cubic CaSiO$_3$ perovskite in Pm$\bar{3}$m, -2.25% biaxial strain in the (001) plane | AM05 | volume 9 Å³ per atom; vs measured: unstrained CaSiO3 (P-1): volume 12.56 Å³/atom (diffraction)
tetragonal urea (CH$_4$N$_2$O), at 6 GPa | r2SCAN+D3(BJ) | hole mass (harmonic mean over directions) 4.126 m_e
V$_7$AlN$_2$ in Fm$\bar{3}$m | DFT-PBEsol | lowest optical phonon at the zone centre (negative if imaginary) 42.74 cm⁻¹
Mn2RuGaN in P4/mmm | r2SCAN-L | magnetic moment 0.6 μB per atom
MnFe$_4$Pt$_{15}$ in P4/mmm | DFT-r2SCAN | density of states within about 0.4 eV of the Fermi level 0.746 states/eV per atom | spin polarisation near the Fermi level -21.51 % | largest spin moment on one atom 4.081 μB
Hf$_4$PtPd in P4/mmm, +0.75% biaxial strain in the (001) plane | MACE-MPA-0 (machine-learned potential) | volume 20 Å³ per atom
Gd$_3$Pd$_3$AlGa$_2$ in Amm2, on the lattice of Gd3Ni3AlGa2 | DFT-PBEsol | density of states within about 0.2 eV of the Fermi level 0.706 states/eV per atom | spin polarisation near the Fermi level -4.27 % | largest spin moment on one atom 6.803 μB
Zr$_2$MoAu in P4/mmm | DFT-r2SCAN | lattice constant a 3.411 Å | lattice constant c 6.607 Å | density 10.27 g/cm³ | mean distance to the nearest neighbour 2.896 Å